{"compound": "MnCo4Al5", "space_group": "P4/mmm", "system": "+1.5% [100] uniaxial strain", "method": "PBEsol", "volume per atom [Å3/atom]": 11.6}
{"compound": "HgCr2O4 (mercury chromite)", "space_group": "I41/amd", "system": "-2% equibiaxial strain in (100)", "lab value": "unstrained HgCr2O4 (Fd-3m): volume = 11.53 Å³/atom (293 K, diffraction)", "method": "r²SCAN", "volume per atom [Å3/atom]": 11.5}
{"compound": "YV2Ru3", "space_group": "P4/mmm", "system": "pressurized to 3 GPa", "method": "MACE-MPA-0 (machine-learned potential)", "volume per atom [Å3/atom]": 15.5}
{"compound": "InS (indium(II) sulfide)", "space_group": "Pm-3m", "lab value": "InS (Pnnm): volume = 23.29 Å³/atom (diffraction)", "method": "r²SCAN", "volume per atom [Å3/atom]": 20.5}
{"compound": "Hg2Zn2S3Te", "space_group": "R3m", "system": "-0.5% biaxial strain in the (11-20) plane", "method": "PBEsol", "volume per atom [Å3/atom]": 24.1}
{"compound": "Cu2ZnSiTe4", "space_group": "Aem2", "method": "MACE-MPA-0 (machine-learned potential)", "volume per atom [Å3/atom]": 28.0}
{"compound": "SrZnSn2", "space_group": "Cmcm", "method": "PET-MAD-S 1.6 (machine-learned potential)", "volume per atom [Å3/atom]": 27.4}
{"compound": "HfPd3", "space_group": "Pm-3m", "lab value": "HfPd3 (P63/mmc): volume = 15.57 Å³/atom (diffraction)", "method": "MACE-MPA-0 (machine-learned potential)", "volume per atom [Å3/atom]": 16.1}
{"compound": "PbHgSe2", "space_group": "C2/m", "method": "r²SCAN", "volume per atom [Å3/atom]": 26.5}
{"compound": "CO2 (carbon dioxide)", "space_group": "Pbcn", "lab value": "CO2 (Pa-3): volume = 14.82 Å³/atom (150 K, diffraction)", "method": "HSE06+D3", "remark": "doubtful: two programs disagree under rVV10", "volume per atom [Å3/atom]": 15.5}
{"compound": "Rh2O3(II)-type iron sesquioxide", "system": "-2.25% equibiaxial strain in (100)", "lab value": "unstrained Fe2O3 (R-3c): volume = 10.06 Å³/atom (diffraction)", "method": "r²SCAN", "volume per atom [Å3/atom]": 9.8}
{"compound": "LaPtAuGa2", "space_group": "P4/nmm", "method": "PET-MAD-S 1.6 (machine-learned potential)", "volume per atom [Å3/atom]": 20.2}
{"compound": "Ta4Nb5", "space_group": "I4/mmm", "method": "PET-OMAD-S (machine-learned potential)", "volume per atom [Å3/atom]": 17.6}
{"compound": "Zr2InN", "space_group": "P63/mmc", "system": "+1.6% biaxial strain in the (0001) plane", "method": "SevenNet-0 (machine-learned potential)", "volume per atom [Å3/atom]": 17.9}
{"compound": "Ag7Cu", "space_group": "Pmmm", "method": "PBEsol", "volume per atom [Å3/atom]": 16.0}
{"compound": "Y4As3Bi", "space_group": "Cmmm", "method": "PBEsol", "volume per atom [Å3/atom]": 25.3}
{"compound": "Zr4Pd3Au", "space_group": "Pm", "method": "MACE-MPA-0 (machine-learned potential)", "volume per atom [Å3/atom]": 19.5}
{"compound": "S (elemental sulfur)", "space_group": "C2/c", "system": "pressurized to 2 GPa", "lab value": "S (Fddd) at ambient pressure: volume = 25.78 Å³/atom (diffraction)", "method": "rev-vdW-DF2", "volume per atom [Å3/atom]": 22.3}
{"compound": "scheelite-type strontium molybdate(VI)", "system": "pressurized to 16 GPa", "lab value": "SrMoO4 (I41/a) at ambient pressure: volume = 14.59 Å³/atom (diffraction)", "method": "r²SCAN", "volume per atom [Å3/atom]": 12.6}
{"compound": "InB6As7", "space_group": "R3", "method": "PBEsol+D3", "volume per atom [Å3/atom]": 15.4}
{"compound": "tetragonal YNbO4", "space_group": "I41/a", "lab value": "YNbO4 (C2/c): volume = 12.36 Å³/atom (diffraction)", "method": "HSE06", "volume per atom [Å3/atom]": 12.3}
{"compound": "LaAuSe2", "space_group": "Pnnm", "method": "r²SCAN", "volume per atom [Å3/atom]": 28.7}
{"compound": "Hf6ZrTiP2", "space_group": "P4/mmm", "method": "SevenNet-l3i5 (machine-learned potential)", "volume per atom [Å3/atom]": 22.5}
{"compound": "V7Rh", "space_group": "I4/mmm", "system": "-2% equibiaxial strain in (001)", "method": "r²SCAN", "volume per atom [Å3/atom]": 12.9}